First-principles data

We ran DFT-PBEsol on Al5C3N (space group P6_3/mmc, no. 194) (ε_[0001] = +1%, uniaxial) and found that its volume is 11.2 Å³ per atom. In experiments on unstrained Al5C3N (P63mc), the volume is 11.22 Å³/atom (diffraction).

We ran GFN1-xTB (tight binding) on h-boron nitride (space group P6_3/mmc, no. 194) (ε_[1-100] = -1.5%, uniaxial) and found that its volume is 9.1 Å³ per atom. Measurements on unstrained BN (P63/mmc) find a volume of 9.04 Å³/atom (diffraction).

We ran DFT-r2SCAN on CaFe2O4-type Co2CaO4 and found that its volume is 9.4 Å³ per atom.

We ran DFT (LDA) on tetradymite-type Sb2SeTe2 (space group R-3m, no. 166) and found that its volume is 29.6 Å³ per atom. In the lab, it shows a volume of 30.32 Å³/atom (302 K, diffraction).

When In4NPAs2 (space group R3m, no. 160) (ε_[0001] = -4.5%, uniaxial) is calculated with DFT (LDA), the volume is 23.2 Å³ per atom.

We ran DFT-PBE on ZnCdSSe (space group P3m1, no. 156) and found that its volume is 24.8 Å³ per atom.

We ran PET-OMat-S (machine-learned potential) on MoRuHfN3 (space group I4mm, no. 107) and found that its volume is 10.8 Å³ per atom.

When B2NAs (space group P-4m2) is calculated with DFT-PBEsol, the volume is 9.5 Å³ per atom.

When RuSi2 (space group P6/mmm, no. 191) is calculated with PET-OMat-S (machine-learned potential), the volume is 13.5 Å³ per atom.

We ran DFT-r2SCAN on Li2NbSe2 (space group P-4m2) (+0.8% biaxial strain in the (001) plane) and found that its volume is 20.6 Å³ per atom.

We ran CHGNet 0.3.0 (machine-learned potential) on RhCo3 (space group P-6m2) (at 20 GPa) and found that its volume is 10.9 Å³ per atom.

When 2H-silver is calculated with DFT-r2SCAN, the volume is 17.3 Å³ per atom. As measured, it has a volume of 17.81 Å³/atom (diffraction).

When TiSnS4 (space group I-4) (+1.5% uniaxial strain along [001]) is calculated with DFT-r2SCAN, the volume is 27.0 Å³ per atom.

When aluminum antimonide (space group Pa-3, no. 205) is calculated with DFT-PBEsol, the volume is 26.6 Å³ per atom. Experimentally, AlSb (F-43m) has a volume of 28.86 Å³/atom (diffraction).

We ran DFT-r2SCAN on gallium-II (space group I-43d, no. 220) (ε_[111] = +0.8%, uniaxial) and found that its volume is 17.8 Å³ per atom. In experiments on unstrained Ga (Cmcm), the volume is 18.63 Å³/atom (220 K, diffraction).

We ran DFT-PBEsol on nickeline (nickel arsenide) (-3% (0001) biaxial strain) and found that its volume is 13.5 Å³ per atom. Experimentally, unstrained NiAs (P63/mmc) has a volume of 14.07 Å³/atom (diffraction).

We ran DFT-PBEsol on dimanganese antimonide (space group P4/nmm, no. 129) (remark: not the ground state) and found that its volume is 15.5 Å³ per atom. In the lab, Mn2Sb (P4/nmm) shows a volume of 18.17 Å³/atom (diffraction).

We ran PET-OMat-S (machine-learned potential) on In5P3As2 (space group I-4m2) and found that its volume is 27.7 Å³ per atom.

When LaCuO3 (space group Pm-3m) (started as Pm-3m) is calculated with DFT-r2SCAN, the volume is 11.3 Å³ per atom. As measured, LaCuO3 (P4/mmm) has a volume of 11.59 Å³/atom (diffraction).

We ran PET-OMAD-S (machine-learned potential) on Cd3Pd (space group Pm-3m, no. 221) and found that its volume is 18.0 Å³ per atom.

We ran PBEsol+D3(BJ) on Sb2Te3 (space group R-3m) and found that its volume is 29.7 Å³ per atom. Measurements on it find a volume of 31.97 Å³/atom (302 K, diffraction).

We ran PET-OMat-S (machine-learned potential) on orthorhombic perovskite potassium niobate and found that its volume is 13.7 Å³ per atom. Experiment gives it a volume of 12.94 Å³/atom (diffraction).

When rutile hafnia (+1.6% (001) biaxial strain) is calculated with rSCAN, the volume is 12.6 Å³ per atom. Experiment gives unstrained HfO2 (P21/c) a volume of 11.53 Å³/atom (diffraction).

When niobium diarsenide (space group I4/mmm, no. 139) is calculated with rev-vdW-DF2, the volume is 17.2 Å³ per atom. When NbAs2 (C2/m) is measured, the volume is 18.01 Å³/atom (295 K, diffraction).

When TiZr2Ta5Si4 (space group Cmm2) (-1% uniaxial strain along [010]) is calculated with DFT (LDA), the volume is 15.9 Å³ per atom.

We ran TPSS on rubidium niobate (space group P4mm, no. 99) and found that its volume is 17.1 Å³ per atom. Experiment gives RbNbO3 (P-1) a volume of 17.27 Å³/atom (diffraction).

We ran DFT-PBEsol on magnesium oxide and found that its volume is 9.4 Å³ per atom. In the lab, it shows a volume of 9.33 Å³/atom (298 K, diffraction).

We ran DFT (LDA) on beta-lithium antimonide and found that its volume is 16.4 Å³ per atom. As measured, it has a volume of 17.64 Å³/atom (diffraction).

We ran DFT (LDA) on IrCu3 (space group Cmmm) (at 12 GPa) and found that its volume is 11.5 Å³ per atom.

We ran DFT-PBE on Al2Au2ScK (space group Cm, no. 8) and found that its volume is 22.5 Å³ per atom.

When RuZrBa2O6 (space group Fm-3m, no. 225) is calculated with DFT-PBE, the volume is 14.1 Å³ per atom.

When tetragonal lanthanum dicarbide (space group I4/mmm, no. 139) (ε_[001] = -0.8%, uniaxial) is calculated with DFT-PBEsol, the volume is 16.4 Å³ per atom. Measurements on unstrained LaC2 (I4/mmm) find a volume of 16.95 Å³/atom (diffraction).